{"formula": "Na2Mg2Zr8Cd3N4", "sg": "P3m1", "xc": "DFT-r2SCAN", "volume [Å³/atom]": 19}
{"formula": "molybdenum dioxide", "sg": "I4_1/amd", "xc": "r²SCAN+U", "largest atomic moment [μB]": 1.25, "magnetisation [T]": 0.60, "size of the spin polarisation at Fermi level [%]": 100, "lead of parallel spins over the best other order [meV per magnetic atom]": 50}
{"formula": "GdTi4C2O4", "sg": "P2/c", "case": "(101) surface", "xc": "DFT-r2SCAN", "work function [eV]": 2.4}
{"formula": "NaGaSi2O6", "sg": "Pbca", "xc": "BEEF-vdW", "volume [Å³/atom]": 11, "experiment": "NaGaSi2O6 (C2/c): volume = 10.41 Å³/atom (190 K, diffraction)"}
{"formula": "Ba6HfSn5O18", "sg": "P-3m1", "xc": "DFT-HSE06", "formation energy [eV/atom]": -2.5}
{"formula": "Mg4V4SiP15O48", "sg": "P1", "xc": "r²SCAN+U", "remark": "the magnetic order is undecided", "net magnetic moment [μB/atom]": 0.2}
{"formula": "Ta4MoFe", "sg": "P4/mmm", "xc": "DFT-r2SCAN", "formation energy [eV/atom]": -0.1}
{"formula": "Hf6Zr4SnO21", "sg": "P-1", "xc": "DFT-r2SCAN", "net magnetic moment [μB/atom]": 0.0}
{"formula": "Ca2NiSi3", "sg": "Fmmm", "xc": "DFT-PBEsol", "density [g/cm³]": 3.19, "states at Fermi level [per eV per atom]": 0.41}
{"formula": "Sc12AlSe16", "sg": "P2/m", "xc": "DFT-r2SCAN", "formation energy [eV/atom]": -1.8}
{"formula": "Lu2MgSiO6", "sg": "P21/c", "xc": "DFT-r2SCAN", "computed least direct gap [eV]": 6.72}
{"formula": "SrMgTe2", "sg": "I4/mcm", "xc": "r²SCAN+rVV10", "net magnetic moment [μB/atom]": 0.0}
{"formula": "Ga12O17S", "sg": "Cm", "xc": "DFT-r2SCAN", "formation energy [eV/atom]": -2.0}
{"formula": "YHfPd6", "sg": "P6_3/mmc", "xc": "DFT-r2SCAN", "computed band gap [eV]": 0.0}
{"formula": "LaAcN2", "sg": "Pmm2", "xc": "r²SCAN+rVV10", "volume [Å³/atom]": 20}
{"formula": "(3-11) Lu16O23 surface", "sg": "P1", "xc": "DFT-r2SCAN", "surface energy [J/m2]": 1.1}